Simulation summary

We ran DFT (LDA) on SnCdSSe (Pm, monoclinic) and found that its average volume per atom is 22.6 A^3/atom. When BeSiN2 (P-6m2, hexagonal) is calculated with DFT-r2SCAN, the average volume per atom is 9.5 A^3/atom. Measurements on BeSiN2 (Pna21) find a volume of 8.36 Å³/atom (diffraction). When YInN2 (C2/m, monoclinic) (+2% strain applied along the [100] axis) is calculated with MACE-MPA-0 (machine-learned potential), the average volume per atom is 14.1 A^3/atom. We ran PET-OMat-S (machine-learned potential) on ZrTi3O8 (C222, orthorhombic) ((010) in-plane biaxial strain of -1.5%) and found that its average volume per atom is 12.3 A^3/atom.